First-principles data

Crystal	Symmetry	Case	Theory	Remark	Mean atomic volume [Å^3/atom]	expt.
Ti3ZrBi2P2	P3m1	P3m1 order with 27% unlike pairs	PET-OMat-S (machine-learned potential)	-	19.8	-
LaVMnP2	I-4m2	-	PET-OMat-S (machine-learned potential)	-	17.5	-
hexagonal SnAl	No. 187	-	r2SCAN	-	22.1	-
tetragonal CdZnHfMg	No. 139	-	PET-OMAD-S (machine-learned potential)	-	18.7	-
cubic AlFeOsTi	No. 216	+2.4% equibiaxial strain in (001)	MACE-MPA-0 (machine-learned potential)	-	14.0	-
trigonal Bi$_2$RaO$_6$	No. 162	-	HSE06	-	18.0	-
tetragonal Sn$_2$CuBeAs$_4$	No. 82	-	r2SCAN	-	23.0	-
FeRhNi4	Amm2	-	PET-OMat-S (machine-learned potential)	-	11.6	-
tetragonal Nb$_3$S$_2$	No. 139	-	GFN1-xTB (tight binding)	doubtful: it relaxed to a cell whose proportions differ from the given one's by over 8%	16.4	-
YPb2	Cmcm	-	r2SCAN	-	28.5	volume 27.77 Å³/atom (diffraction)
tetragonal LuLaSb$_2$	No. 123	-	r2SCAN	-	31.9	-
trigonal Se	P3121	+4.5% uniaxial strain along [11-20]	MACE-MPA-0+D3(BJ) (machine-learned potential)	-	29.1	unstrained Se (P3121): volume 27.26 Å³/atom (diffraction)
TiW2Al5	P4/mmm	+0.5% uniaxial strain along [110]	MACE-MPA-0 (machine-learned potential)	-	15.0	-
trigonal MoBaAsO$_6$	No. 163	-	PET-OMat-S (machine-learned potential)	-	15.1	-
h-Al$_2$Ti	-	+1.5% equibiaxial strain in (100)	N12	-	15.8	unstrained Al2Ti (Cmmm): volume 16.09 Å³/atom (diffraction)
trigonal ZnHg$_2$Cd$_3$Se$_6$	No. 156	-	HSE06	-	28.2	-
beta-iron(III) oxide	-	-	r2SCAN	doubtful	10.6	Fe2O3 (R-3c): volume 10.06 Å³/atom (diffraction)
rhombohedral AlZnNSe	No. 160	-	r2SCAN+SOC	-	15.6	-
rhombohedral Al$_6$N$_5$Sb	No. 146	-	r2SCAN	-	12.6	-
triclinic SnTeS$_4$	No. 2	P$\bar{1}$ atomic arrangement with 58% mixed pairs	PET-OMat-S+D3(BJ) (machine-learned potential)	-	23.4	-
monoclinic V$_3$Ca$_2$O$_8$	No. 12	+1.5% equibiaxial strain in (001)	PBEsol	-	11.8	-
Sn4Pb2STe5	P3m1	-1.5% uniaxial strain along [11-20]	MACE-MPA-0 (machine-learned potential)	-	32.3	-
tetragonal Ni$_{12}$CoSn$_3$	No. 123	-	SevenNet-0 (machine-learned potential)	-	12.4	-
orthorhombic GaBNAs	No. 35	-	r2SCAN+D3(BJ)	-	17.6	-
GeClF3	Cmc21	at 3 GPa	rVV10	-	15.6	-
rhombohedral NiIn$_2$Co$_5$	No. 160	-2% equibiaxial strain in (10$\bar{1}$0)	PET-OMat-S (machine-learned potential)	-	13.6	-
K2ScTlI6	R3	-	PET-MAD-S 1.6+D3(BJ) (machine-learned potential)	-	43.2	-
orthorhombic SnPbS$_2$	No. 38	-	r2SCAN+rVV10	-	24.8	-
orthorhombic CdGe$_2$ZnO$_4$	No. 65	-	r2SCAN	-	12.3	-
orthorhombic Cu$_2$GeSSe$_2$	No. 36	-	r2SCAN	-	20.4	-
AlN	P63/mmc	-	rev-vdW-DF2	-	15.5	AlN (P63mc): volume 10.43 Å³/atom (diffraction)
hexagonal Ga$_2$V	No. 180	-	r2SCAN+rVV10	-	14.7	-